According to r²SCAN+rVV10, LiBiO₃ (R-3, rhombohedral) has a density of 7.20 g/cm³, an energy above competing phases of 52 meV/atom and a cohesive energy of 3.89 eV/atom.
At the r²SCAN+rVV10 level, cuprite (Cu₂O) shows a volume of 12.6 Å³/atom. As measured, it has a volume of 12.97 Å³/atom (diffraction).
At the r2SCAN level, Na₇Lu₈AuS₁₆ (C2, monoclinic) shows a density of 5.36 g/cm³, an energy above competing phases of 25 meV/atom and a cohesive energy of 4.91 eV/atom.
According to r²SCAN+rVV10, a (210)-oriented surface of CsCl-type LaIn (Pm-3m, cubic) has a work function of 3.17 eV.
According to r2SCAN, Th₃WN₆ (R-3m, rhombohedral) has an energy of formation of -1.01 eV/atom.
At the r2SCAN level, Rh₃TeS (R3, rhombohedral) shows an energy of formation of -0.28 eV/atom.
According to PBEsol, at the ground state's structure, K3YSi2O7 (P63/mmc) has an estimated depth of Ce³⁺'s 5d level below the conduction band of -0.12 eV.
At the r²SCAN+U level, La₂CeO₄S (R-3m, rhombohedral) shows a volume of 17.4 Å³/atom.